DFT results

Within PET-OMat-S (machine-learned potential), CoNi4Cu5 (P-6m2) (remark: without LO-TO splitting) is found to have a highest optical phonon frequency at Γ of 279 cm^-1.

Within PET-MAD-S 1.6 (machine-learned potential), Ta$_2$N$_2$PCl (No. 7) is found to have a min. optical phonon freq. at Γ (imag. as negative) of 85.00 cm^-1.

Within PBEsol, Cu2ZnSnO4 (I-4) is found to have a ρ of 6.105 g/cm^3, a mean distance to the closest neighbouring atom of 2.001 Å, an a of 4.698 Å, a c of 9.249 Å and an average O-site bond length (4 nearest neighbors) of 2.024 Å.

Within PBE, KNbSe2 (P63/mmc) (-1% biaxial strain in the (0001) plane) is found to have an a of 3.589 Å, a c of 16.43 Å, a ρ of 5.254 g/cm^3, a mean distance to the closest neighbouring atom of 2.786 Å, a d$_{min}$(Se–first shell) of 2.640 Å and a longest Se–neighbour distance in the first coordination sphere of 2.640 Å. Measurements on unstrained KNbSe2 (P63/mmc) find a = 3.48, c = 17.04 Å (diffraction).

rock-salt ErSb (Fm-3m) (-2% biaxial strain in the (111) plane) was studied in PBE, where its magnetic moment equals 1.32 μB per atom.

GeSn$_2$C$_3$ (No. 156) was studied in rev-vdW-DF2, where its near-Fermi-level density of states (DOS, window half-width ≈ 0.2 eV) equals 0.205 states/eV per atom.

Within PW91, LiNiSeTe (R3m) (at 12 GPa) is found to have a near-Fermi-level density of states (DOS, window half-width ≈ 0.2 eV) of 0.498 states/eV per atom and a mean Fermi velocity ⟨v$_F$⟩ of 4.439 10⁵ m/s.

Cs$_3$TaO$_8$ (No. 121) was studied in HSE06@PBE, where its calculated energy gap equals 5.59 eV.